Simulation summary

NaScSe2O6 (space group Pnma) | r2SCAN+D4 | ΔEf -1.90 eV/atom
BaZnF4 (space group Cmc21) | r2SCAN, at 300 K with vibrations | average volume per atom 15.1 Å³/atom; vs observed: volume 14.79 Å³/atom (10 K, diffraction)
Cs2CO3 (space group P2_1/c) | r2SCAN | calculated Eg^dir 3.97 eV
rock-salt NaCl (space group Fm-3m) | r2SCAN | bulk modulus K 28 GPa; vs observed: bulk modulus 24.3 GPa
Ni2MnIn (space group Fm-3m) | PBE+D3 | local spin moment on Ni 0.35 Bohr magnetons | local spin moment on Mn 3.47 Bohr magnetons; vs observed: ordered moment 0.34 μB (for Ni, 15 K, XMCD), ordered moment 3.7 μB (for Mn, 15 K, XMCD)
hcp CrH | r2SCAN+D3 | unit cell dimension a 2.788 angstrom | lattice parameter c 4.494 angstrom; vs observed: a = 2.727 Å (hcp)
TmPO4 (space group I4_1/amd) | vdW-DF-cx | average volume per atom 11.5 Å³/atom; vs observed: volume 11.62 Å³/atom (diffraction)
PbCuAsS3 (space group Pmn21), on the r2SCAN structure | GLLB-SC | calculated band gap 2.15 eV; vs observed: band gap 1.31 eV (orthorhombic)